beta-Cd(OH)2: theory against experiment

### Bulk modulus
| source | value | notes |
|---|---|---|
| DFT-LDA | 65.02 GPa | calculated |
| vdW-DF-C09 | 61.93 GPa | calculated |
| r2SCAN+rVV10 | 56 GPa | calculated |
| PBE+D3(BJ) | 47.58 GPa | calculated |
| r2SCAN+D4 | 53 GPa | calculated |
| SevenNet-0+D3(BJ) (machine-learned potential) | 48.41 GPa | calculated |
| rev-vdW-DF2 | 48.21 GPa | calculated |
| measured | 37.6 GPa | powder, 300 K, X-ray diffraction in a diamond anvil cell |

### Lattice constant c
| source | value | notes |
|---|---|---|
| PBE+D3(BJ) | 4.583 Å | calculated |
| rev-vdW-DF2 | 4.611 Å | calculated |
| r2SCAN+D3(BJ) | 4.565 Å | calculated |
| r2SCAN+rVV10 | 4.551 Å | calculated |
| measured | 4.67 Å | CdI2 type |
| measured | 4.68 Å | CdI2 type |
| measured | 4.71 Å | brucite type |

### Highest zone-center phonon (calculated without LO-TO splitting)
| source | value | notes |
|---|---|---|
| r2SCAN+D3(BJ)-ATM | 3779 cm⁻¹ | calculated |
| MACE-MPA-0+D3(BJ) (machine-learned potential) | 3712 cm⁻¹ | calculated |
| PET-OMAD-S+D3(BJ) (machine-learned potential) | 3636 cm⁻¹ | calculated |
| r2SCAN+D4 | 3773 cm⁻¹ | calculated |
| PBE+D3(BJ) | 3684 cm⁻¹ | calculated |
| DFT-LDA | 3501 cm⁻¹ | calculated |
| r2SCAN+rVV10 | 3758 cm⁻¹ | calculated |
| measured | 3607 cm⁻¹ | powder, infrared absorption |